When AuCoIn2Sn6 (C2) is calculated with PET-OMat-S (machine-learned potential), the VRH shear modulus G is 20.69 GPa, the VRH Young's modulus is 54.73 GPa, the Hill-averaged Poisson ratio is 0.323, the longitudinal sound velocity v_l (polycrystalline) is 3.110 km/s, the transverse acoustic velocity v_T in polycrystalline form is 1.592 km/s and the Debye temperature from elastic constants is 183.2 K.
We ran PET-MAD-S 1.6 (machine-learned potential) on HfZrSiPd (Pm) and found that its VRH shear modulus G is 43.14 GPa, its VRH Young's modulus is 117.5 GPa, its Hill-averaged Poisson ratio is 0.362, its longitudinal sound velocity v_l (polycrystalline) is 4.655 km/s, its transverse acoustic velocity v_T in polycrystalline form is 2.166 km/s and its Debye temperature from elastic constants is 275.8 K.
When trigonal Mo3ZrC2N2 (P-3m1, #164) is calculated with PET-OMAD-S (machine-learned potential), the VRH shear modulus G is 160.9 GPa, the VRH Young's modulus is 408.9 GPa, the C11 is 455.0 GPa, the C12 is 175.7 GPa, the C13 is 209.9 GPa and the C33 is 601.2 GPa.
We ran SevenNet-0 (machine-learned potential) on Sr3ZrOsO7 (I4mm) and found that its VRH shear modulus G is 55.32 GPa, its VRH Young's modulus is 145.4 GPa, its C11 is 214.2 GPa, its C12 is 74.08 GPa, its C13 is 90.95 GPa and its C33 is 240.3 GPa.
When cubic cesium tin iodide (CsSnI3) (Pm-3m, #221) (fixed CsSnBr3 cell) is calculated with r²SCAN, the VRH shear modulus G is 14.28 GPa, the VRH Young's modulus is 38.32 GPa, the C11 is 88.57 GPa, the C12 is 16.46 GPa, the C44 is 6.79 GPa and the Hill-averaged Poisson ratio is 0.342.
We ran r²SCAN on cubic ordered Sn0.125Si0.875 (P-43m, #215) (fixed GeSi7 cell) and found that its VRH shear modulus G is 61.45 GPa, its VRH Young's modulus is 155.9 GPa, its C11 is 173.6 GPa, its C12 is 81.65 GPa and its C44 is 74.64 GPa.
When Al2B3N4P (Imm2) is calculated with MACE-MPA-0+D3(BJ) (machine-learned potential), the VRH shear modulus G is 116.5 GPa, the VRH Young's modulus is 295.9 GPa, the Hill-averaged Poisson ratio is 0.269, the calculated Vickers hardness (empirical relation) is 17.60 GPa, the longitudinal sound velocity v_l (polycrystalline) is 10.56 km/s and the transverse acoustic velocity v_T in polycrystalline form is 5.935 km/s.
We ran GGA-PBE on rhombohedral Al2NP (R3m, #160) and found that its VRH shear modulus G is 55.35 GPa, its VRH Young's modulus is 142.3 GPa, its C11 is 182.5 GPa, its C12 is 72.32 GPa, its C13 is 56.49 GPa and its C33 is 270.3 GPa.
We ran PET-OMat-S (machine-learned potential) on monoclinic Pt7TiSi5Ge3 (Pm, #6) and found that its VRH shear modulus G is 44.26 GPa, its VRH Young's modulus is 120.7 GPa, its Hill-averaged Poisson ratio is 0.363, its longitudinal sound velocity v_l (polycrystalline) is 4.235 km/s, its transverse acoustic velocity v_T in polycrystalline form is 1.962 km/s and its Debye temperature from elastic constants is 261.1 K.
When monoclinic PbSiGe2 (Cm, #8) is calculated with PET-OMat-S (machine-learned potential), the VRH shear modulus G is 28.52 GPa and the VRH Young's modulus is 71.62 GPa.
We ran MACE-MPA-0 (machine-learned potential) on cubic ordered Cr3Ga0.5Al0.5 (Pm-3, #200) and found that its VRH shear modulus G is 113.6 GPa, its VRH Young's modulus is 282.0 GPa, its C11 is 370.8 GPa, its C12 is 87.36 GPa, its C44 is 97.88 GPa and its Hill-averaged Poisson ratio is 0.242.
We ran DFT-LDA on monoclinic ordered Sn0.25Ge0.125Si0.625 (Pm, #6) and found that its VRH shear modulus G is 40.53 GPa, its VRH Young's modulus is 102.6 GPa, its Hill-averaged Poisson ratio is 0.266, its calculated Vickers hardness (empirical relation) is 6.120 GPa, its longitudinal sound velocity v_l (polycrystalline) is 5.618 km/s and its transverse acoustic velocity v_T in polycrystalline form is 3.171 km/s.
When monoclinic Pt3HfS8 (C2/m, #12) (fixed HfPt3Se8 cell) is calculated with PBE+D3(BJ), the VRH shear modulus G is 18.32 GPa, the VRH Young's modulus is 41.65 GPa and the Hill-averaged Poisson ratio is 0.137.
When CSn9 (I-4) is calculated with SevenNet-l3i5 (machine-learned potential), the VRH shear modulus G is 9.33 GPa, the VRH Young's modulus is 26.17 GPa, the C11 is 54.73 GPa, the C12 is 38.29 GPa, the C13 is 39.89 GPa and the C33 is 55.08 GPa.
When Ge3Si3N8 (R3) is calculated with PET-OMAD-S (machine-learned potential), the VRH shear modulus G is 115.8 GPa, the VRH Young's modulus is 296.1 GPa, the C11 is 410.7 GPa, the C12 is 142.6 GPa, the C13 is 114.0 GPa and the C33 is 444.1 GPa.
When tetragonal ordered Ga0.75Al0.25P (P-4m2, #115) (fixed Ga3AlAs4 cell) is calculated with PET-MAD-S 1.6 (machine-learned potential), the VRH shear modulus G is 43.79 GPa, the VRH Young's modulus is 101.3 GPa, the C11 is 113.2 GPa, the C12 is 6.83 GPa, the C13 is 27.39 GPa and the C33 is 92.49 GPa.
When hexagonal CrYGe3 (P63/mmc, #194) is calculated with PET-OMat-S (machine-learned potential), the VRH shear modulus G is 14.59 GPa, the VRH Young's modulus is 41.89 GPa, the C11 is 136.2 GPa, the C12 is 134.0 GPa, the C13 is 70.54 GPa and the C33 is 161.7 GPa.
When cubic lead sulfide (PbS) (Fm-3m, #225) (fixed PbSe cell) is calculated with GGA-PBEsol, the VRH shear modulus G is 27.19 GPa, the VRH Young's modulus is 65.90 GPa, the C11 is 90.71 GPa, the C12 is 11.80 GPa and the C44 is 21.11 GPa. Experimentally, unstrained PbS (Fm-3m) has a Young's modulus of 70.2 GPa (300 K, from measured sound speeds, ultrasonic pulse-echo) and a C44 of 23 GPa (300 K). Experimentally, unstrained PbS (cubic, Fm-3m) has a shear modulus of 33 GPa (293 K, polycrystal average from single-crystal data) and a C12 of 29.8 GPa. Experimentally, unstrained PbS (galena, Fm-3m) has a C11 of 127 GPa (single crystal, 298 K).
When Cd3S2Te (P3m1) is calculated with SevenNet-0 (machine-learned potential), the VRH shear modulus G is 12.10 GPa, the VRH Young's modulus is 33.11 GPa, the C11 is 58.95 GPa, the C12 is 31.93 GPa, the C13 is 31.55 GPa and the C33 is 71.21 GPa.
We ran GGA-PBEsol on In2AlAs3 (P3m1) and found that its VRH shear modulus G is 30.14 GPa, its VRH Young's modulus is 77.59 GPa, its C11 is 106.8 GPa, its C12 is 40.74 GPa and its C13 is 34.13 GPa.
We ran PET-OMat-S (machine-learned potential) on orthorhombic Ag4NbHfSc2 (Pmm2, #25) and found that its VRH shear modulus G is 27.63 GPa, its VRH Young's modulus is 75.62 GPa, its Hill-averaged Poisson ratio is 0.368, its longitudinal sound velocity v_l (polycrystalline) is 3.945 km/s, its transverse acoustic velocity v_T in polycrystalline form is 1.801 km/s and its Debye temperature from elastic constants is 225.3 K.
When ZrC (Fm-3m) (on the lattice of ZrN) is calculated with SevenNet-0 (machine-learned potential), the VRH shear modulus G is 171.9 GPa, the VRH Young's modulus is 438.5 GPa, the C11 is 702.1 GPa, the C12 is 137.7 GPa, the C44 is 121.9 GPa and the Hill-averaged Poisson ratio is 0.276. Measurements on unstrained ZrC (B1, Fm-3m) find a shear modulus of 178 GPa (300 K) and a Young's modulus of 400 GPa. Measurements on unstrained ZrC (Fm-3m) find a Poisson's ratio of 0.196. Measurements on unstrained ZrC (cubic, Fm-3m) find a C11 of 472 GPa (single crystal, 298 K) and a C12 of 98.7 GPa (single crystal, 298 K). Measurements on unstrained ZrC (rock salt, Fm-3m) find a C44 of 159.3 GPa (single crystal).
When cubic NiYbSb (F-43m, #216) is calculated with PET-OMat-S (machine-learned potential), the VRH shear modulus G is 61.17 GPa, the VRH Young's modulus is 151.1 GPa, the C11 is 188.4 GPa, the C12 is 48.14 GPa, the C44 is 55.83 GPa and the Hill-averaged Poisson ratio is 0.235.
We ran PET-OMat-S (machine-learned potential) on orthorhombic Ti2NbZrO8 (C222, #21) and found that its VRH shear modulus G is 37.48 GPa and its VRH Young's modulus is 104.9 GPa.
We ran MACE-MPA-0 (machine-learned potential) on orthorhombic Ti2ZrPb3O9 (Cmm2, #35) and found that its VRH shear modulus G is 33.12 GPa, its VRH Young's modulus is 85.48 GPa, its Hill-averaged Poisson ratio is 0.290, its longitudinal sound velocity v_l (polycrystalline) is 3.968 km/s, its transverse acoustic velocity v_T in polycrystalline form is 2.157 km/s and its Debye temperature from elastic constants is 291.7 K.
When trigonal V6CN2 (P312, #149) is calculated with SevenNet-0 (machine-learned potential), the VRH shear modulus G is 73.20 GPa, the VRH Young's modulus is 198.9 GPa, the C11 is 318.6 GPa, the C12 is 181.8 GPa, the C13 is 196.9 GPa and the C33 is 317.2 GPa.
When half-Heusler BiNiSc is calculated with GGA-PBEsol, the VRH shear modulus G is 59.90 GPa, the VRH Young's modulus is 150.0 GPa, the C11 is 188.2 GPa, the C12 is 57.21 GPa and the C44 is 56.42 GPa.
We ran PET-OMat-S (machine-learned potential) on PdIn3 (Pm-3m) (on the lattice of PdCd3) and found that its VRH shear modulus G is 12.02 GPa, its VRH Young's modulus is 34.79 GPa, its C11 is 141.2 GPa, its C12 is 94.51 GPa, its C44 is 7.45 GPa and its Hill-averaged Poisson ratio is 0.447.
When orthorhombic hafnium germanate (HfGeO4) (Pmn21, #31) is calculated with CHGNet 0.3.0 (machine-learned potential), the VRH shear modulus G is 81.15 GPa, the VRH Young's modulus is 215.4 GPa, the Hill-averaged Poisson ratio is 0.327, the longitudinal sound velocity v_l (polycrystalline) is 6.370 km/s, the transverse acoustic velocity v_T in polycrystalline form is 3.229 km/s and the Debye temperature from elastic constants is 481.5 K.
We ran PET-OMat-S (machine-learned potential) on orthorhombic SbAlPAs (Pmm2, #25) and found that its VRH shear modulus G is 27.17 GPa, its VRH Young's modulus is 68.00 GPa, its Hill-averaged Poisson ratio is 0.251, its longitudinal sound velocity v_l (polycrystalline) is 4.189 km/s, its transverse acoustic velocity v_T in polycrystalline form is 2.414 km/s and its Debye temperature from elastic constants is 282.0 K.
When tetragonal Co3Rh3MoTi (P4mm, #99) is calculated with PET-OMat-S (machine-learned potential), the VRH shear modulus G is 126.6 GPa, the VRH Young's modulus is 318.6 GPa, the C11 is 334.3 GPa, the C12 is 166.8 GPa, the C13 is 160.7 GPa and the C33 is 332.5 GPa.
When MgYLuGe2 (Cmmm) is calculated with SevenNet-l3i5 (machine-learned potential), the VRH shear modulus G is 34.06 GPa, the VRH Young's modulus is 88.38 GPa, the Hill-averaged Poisson ratio is 0.298, the longitudinal sound velocity v_l (polycrystalline) is 4.245 km/s, the transverse acoustic velocity v_T in polycrystalline form is 2.279 km/s and the Debye temperature from elastic constants is 270.6 K.